tetragonal MgCdTeSe in P4/mmm, tetragonal, m/n superlattice, m = 3, n = 3 | r²SCAN | mean atomic volume 24.8 Å3/atom
rhombohedral CsScTe2 in R-3m, rhombohedral | PET-OMat-S+D3(BJ) (machine-learned potential) | mean atomic volume 34.9 Å3/atom
monoclinic BaSrNi2Sn2 in Cm, monoclinic, m/n superlattice, m = 1, n = 1 | SevenNet-0 (machine-learned potential) | mean atomic volume 26.8 Å3/atom
orthorhombic Zr2Co2Ni in Immm, orthorhombic | PET-OMat-S (machine-learned potential) | mean atomic volume 15.1 Å3/atom
rhombohedral Zr2Fe3W in R-3m, rhombohedral | PET-OMat-S (machine-learned potential) | mean atomic volume 15.1 Å3/atom
monoclinic VIr2 in C2/m, monoclinic | PET-OMAD-S (machine-learned potential) | mean atomic volume 13.6 Å3/atom
rhombohedral CsSbTe2 in R3m, rhombohedral | HSE | mean atomic volume 39.4 Å3/atom
SiGe3C in Imm2 | r²SCAN | mean atomic volume 17.5 Å3/atom
orthorhombic zirconium digermanide (ZrGe2) in Cmcm, orthorhombic | PET-MAD-S 1.6 (machine-learned potential) | mean atomic volume 18.3 Å3/atom [experimental value: volume 17.78 Å³/atom (diffraction)]
rhombohedral Sc2TeS in R3m, rhombohedral | GGA-PBEsol | mean atomic volume 20.3 Å3/atom
orthorhombic Ca2AgN in Cmcm, orthorhombic | PET-OMAD-S (machine-learned potential) | mean atomic volume 19.6 Å3/atom
rhombohedral Ga2AlInO4 in R-3m, rhombohedral, m/n superlattice, m = 1, n = 1 | r²SCAN | mean atomic volume 12.1 Å3/atom